## Cu2FeBr6 (C2/c)
r²SCAN+U+rVV10 results
net moment: 0.11 μB/atom

## Sr3Nb2VO9 (#164)
r²SCAN+U results
net moment: 0.00 μB/atom

## KMgNpCl6 (P-31c)
r²SCAN+rVV10 results
net moment: 0.44 μB/atom

## Sr3Ca5Mn5Ti3O24 (#1)
r²SCAN+U results
net moment: 0.07 μB/atom

## Ce3Sn7 (#65)
DFT (r2SCAN) results
net moment: 0.00 μB/atom

## YCu3Pt4O12 (#204)
r²SCAN+U results
net moment: 0.11 μB/atom

## Sr3Ti2MoO9 (#12)
r²SCAN+U results
net moment: 0.00 μB/atom

## La2Sc2Ge2O (#139)
DFT (r2SCAN) results
net moment: 0.24 μB/atom

## Ti3CrB4 (#6)
DFT (r2SCAN) results
net moment: 0.07 μB/atom

## YSc12In3 (#123)
DFT (r2SCAN) results
net moment: 0.00 μB/atom

## LaGd3O4Br4 (Amm2)
r²SCAN+rVV10 results
net moment: 0.00 μB/atom

## Cr4GaGeC2 (P-6m2)
DFT (r2SCAN) results
net moment: 0.04 μB/atom

## Heusler Pd2MnSb
DFT (r2SCAN) results
net moment: 1.11 μB/atom
experimental value: saturation moment per atom 1.1 μB (powder)

## Zr2CoSn2 (#12)
DFT (r2SCAN) results
net moment: 0.00 μB/atom

## Sr2NpO5 (#15)
r²SCAN+U results
net moment: 0.00 μB/atom

## LaNi3 (#166)
DFT (r2SCAN) results
net moment: 0.07 μB/atom

## BaCuCr2O8 (#2)
r²SCAN+U results
net moment: 0.08 μB/atom

## Ti2FeCoIr2Ga2 (P-4m2)
DFT (r2SCAN) results
net moment: 0.00 μB/atom

## La2FeGe3 (Fmmm)
DFT (r2SCAN) results
net moment: 0.00 μB/atom

## Ta5S8 (#194)
DFT (r2SCAN) results
net moment: 0.09 μB/atom

## YMnGa2 (Cmcm)
DFT (r2SCAN) results
net moment: 0.85 μB/atom

## Ba2Np3S8 (#12)
r²SCAN+rVV10 results
net moment: 0.69 μB/atom

## Ni5Rh2Cu (I4/mmm)
DFT (r2SCAN) results
net moment: 0.68 μB/atom

## NaAgPuBr6 (#163)
r²SCAN+U results
net moment: 0.44 μB/atom

## Rb2CoF6 (#225)
r²SCAN+U results
net moment: 0.11 μB/atom

## Mg5Ni6Sn (#65)
DFT (r2SCAN) results
net moment: 0.13 μB/atom

## Li2YZrF8 (#82)
DFT (r2SCAN) results
net moment: 0.08 μB/atom

## HfRhIrAl (#216)
DFT (r2SCAN) results
net moment: 0.09 μB/atom

## C11H13CuN5O4 (#2)
r²SCAN+rVV10 results
net moment: 0.00 μB/atom

## La3PtGa3 (Imm2)
DFT (r2SCAN) results
net moment: 0.06 μB/atom

## Ba3Pu2O7 (C2/m)
r²SCAN+U results
net moment: 0.00 μB/atom

## Sr6Ir(CN2)2N3 (#18)
DFT (r2SCAN) results
net moment: 0.00 μB/atom